First-principles data

According to optPBE-vdW, V₂HfTaN₄ (Pmm2) has a formation energy of -1.28 eV per atom.

At the r²SCAN level, CuPt₃ (I4/mmm) shows a formation energy of -0.10 eV per atom.

According to PBEsol, Cu₂AgAsTe₄ (I4̄2m) has a formation energy of 0.02 eV per atom.

According to HSE06, BiSn₂Cd₂As₃ (C2) has a formation energy of -0.13 eV per atom.

According to LDA+SOC, Au₃Pd (Pmm2) (remark: doubtful: it includes the strain energy of another functional's geometry) has a formation energy of -0.02 eV per atom. Experiment gives Au3Pd (alloy, Fm-3m) a formation enthalpy of -32 kJ/mol (298 K, direct reaction calorimetry).

At the SevenNet-l3i5 (machine-learned potential) level, Hf₃SiC (Pm3̄m) shows a formation energy of -0.56 eV per atom.

At the revTPSS level, GaMoHfC (P3̄m1) (remark: doubtful: it includes the strain energy of another functional's geometry) shows a formation energy of -0.55 eV per atom.

At the HSE06 level, GaZn₂V (P4/mmm) shows a formation energy of -0.17 eV per atom.

According to mBEEF, Al₃PAsSb (C222₁) has a formation energy of -0.54 eV per atom.

According to LAK, PtBa (R3̄m) has a formation energy of -0.84 eV per atom.

According to HSE06, W3SiGe5 (C2) has a formation energy of 0.09 eV per atom.

According to PBEsol, Sr₆SbAs₂Br₃ (C2/m) has a formation energy of -1.60 eV per atom.